Ni7Si4 in P-6m2, +0.5% isotropic strain within the (0001) plane by LDA => volume per atom 11 Å3/atom
fcc Ni by PBEsol => volume per atom 10 Å3/atom; vs experiment: volume 10.94 Å³/atom (293 K, diffraction)